{"compound": "B3AlP3As", "space_group": "P3m1", "method": "PET-MAD-S 1.6 (machine-learned potential)", "lowest zone-centre optic mode frequency (negative when imaginary) [cm⁻¹]": 97.15}
{"compound": "Fe3NiC", "space_group": "Pm-3m", "method": "LDA", "total DOS at the Fermi energy [states/eV per atom]": 0.951, "DOS spin polarization near E_F [%]": -73.31, "highest spin moment of any atom [μ_B]": 1.651}
{"compound": "RuCo3Si4", "space_group": "R3", "method": "LDA", "net magnetic moment μ [Bohr magnetons per atom]": 0.00}
{"compound": "ordered W0.375Mo0.625N", "space_group": "P3m1", "method": "PET-OMat-S (machine-learned potential)", "remark": "without LO-TO splitting", "maximum zone-center phonon frequency (no LO-TO splitting) [cm⁻¹]": 616}
{"compound": "ordered In0.5Ga0.5", "space_group": "Pm-3m", "method": "PBEsol", "V/N [Å³ per atom]": 21.7}
{"compound": "ScAl3O6", "space_group": "R3", "method": "PBEsol", "V/N [Å³ per atom]": 9.2}
{"compound": "GdFe12C6", "space_group": "R-3m", "method": "PBE+U", "V/N [Å³ per atom]": 9.4}
{"compound": "wurtzite CuCl", "space_group": "P63mc", "method": "PBE", "remark": "without LO-TO splitting", "maximum zone-center phonon frequency (no LO-TO splitting) [cm⁻¹]": 253, "lab value": "CuCl (F-43m): highest zone-centre phonon = 166 cm⁻¹ (4.2 K, inelastic neutron scattering)"}
{"compound": "ordered Si2.25Ge0.75N4", "space_group": "P1", "system": "ε_biax = -1.5% in the (100) plane", "method": "optB86b-vdW", "calculated direct band gap [eV]": 4.136}
{"compound": "Al3SbAs2", "space_group": "P3m1", "system": "-4.5% biaxial strain in the (0001) plane", "method": "MACE-MPA-0 (machine-learned potential)", "V/N [Å³ per atom]": 23.8}
{"compound": "NbZn", "space_group": "P4/mmm", "method": "PET-MAD-S 1.6 (machine-learned potential)", "formation energy from the elements [eV atom⁻¹]": -0.13}
{"compound": "CaBi2SnO6", "space_group": "R-3", "system": "+0.75% biaxial strain in the (0001) plane", "method": "MACE-MPA-0+D3(BJ) (machine-learned potential)", "total energy per atom referenced to zero strain [meV per atom]": 1.185, "direction-averaged in-plane stress σ_ip (positive for tension) [GPa]": 1.643}
{"compound": "Cd6S3Se2Te", "space_group": "P4/mmm", "system": "at 8 gigapascals", "method": "PBE", "cell length a [Å]": 3.902, "unit cell dimension c [Å]": 16.52, "crystallographic density D_x [g/cm3]": 6.970, "nearest-neighbor distance averaged over all atoms [Å]": 2.709, "shortest bond length from S to its first coordination sphere [Å]": 2.715, "longest center-to-vertex distance in the S coordination polyhedron [Å]": 2.825}
{"compound": "HfSTe", "space_group": "P6_3mc", "method": "PBE+D3(BJ)", "formation energy from the elements [eV atom⁻¹]": -1.09}
{"compound": "NaGe2", "space_group": "P-3m1", "method": "PBE+D3(BJ)", "lowest zone-centre optic mode frequency (negative when imaginary) [cm⁻¹]": 126.1}
{"compound": "AlPS2Te2", "space_group": "C2", "method": "PBE+D3", "electron effective mass m* [mₑ]": 0.61}
{"compound": "ZnSnO3", "space_group": "P2/c", "system": "ε_biax = -3% in the (001) plane", "method": "MACE-MPA-0+D3(BJ) (machine-learned potential)", "remark": "without LO-TO splitting", "maximum zone-center phonon frequency (no LO-TO splitting) [cm⁻¹]": 648}
{"compound": "Ag", "method": "PBE", "incompressibility [GPa]": 92, "lab value": "bulk modulus = 103.6 GPa (fcc, 298 K)"}
{"compound": "Sn2CGe", "space_group": "Pm", "method": "PW91", "V/N [Å³ per atom]": 20.5}
{"compound": "WCoCuAl", "space_group": "Pmm2", "method": "r2SCAN", "V/N [Å³ per atom]": 12.7}
{"compound": "ordered Ga0.875Al0.125P0.375As0.625", "space_group": "Cm", "method": "PBE", "electron effective mass m* [mₑ]": 0.08}
{"compound": "La2O3", "space_group": "P6/mmm", "method": "PBEsol", "calculated bandgap [eV]": 1.54, "lab value": "La2O3 (P-3m1): band gap = 6.0 eV"}
{"compound": "MoSSe", "system": "two-dimensional crystal, in-plane strain: +1%, biaxial", "method": "r2SCAN", "electron effective mass m* [mₑ]": 0.44}
{"compound": "ordered Hg0.5Mg0.5S", "space_group": "P3m1", "method": "PBE", "incompressibility [GPa]": 53}
{"compound": "SiSn", "space_group": "R-3m", "method": "PET-OMat-S (machine-learned potential)", "remark": "without LO-TO splitting", "maximum zone-center phonon frequency (no LO-TO splitting) [cm⁻¹]": 374}
{"compound": "LiCoF4", "space_group": "P2_1/c", "method": "PBE", "remark": "not the ground state", "V/N [Å³ per atom]": 11.2, "lab value": "volume = 10.61 Å³/atom (diffraction)"}
{"compound": "Ru2Ni2Cu3Al7", "space_group": "P4mm", "method": "PBE", "formation energy from the elements [eV atom⁻¹]": -0.49}
{"compound": "γ-Si3N4", "space_group": "Fd-3m", "system": "ε_biax = +0.8% in the (110) plane", "method": "BLYP", "electron effective mass m* [mₑ]": 0.39, "lab value": "Si3N4 (amorphous): electron mass = 0.5 m_e (film, approximate value)"}
{"compound": "Ba2PbGeF12", "space_group": "C2/m", "method": "SCAN", "remark": "doubtful: it includes the strain energy of another functional's geometry", "formation energy from the elements [eV atom⁻¹]": -3.13}
{"compound": "Na5InSe2S2", "space_group": "P2_1", "system": "uniaxial strain ∥ [001]: +1%", "method": "PBEsol", "electron effective mass m* [mₑ]": 0.23}
{"compound": "ScGaSb2", "space_group": "R-3m", "method": "PBE", "DOS near E_F (about ±0.2 eV) [states/eV per atom]": 0.617, "⟨v_F⟩ [10⁵ m/s]": 5.947}
{"compound": "Au8In3Bi", "space_group": "P-6m2", "method": "r2SCAN", "V/N [Å³ per atom]": 20.0}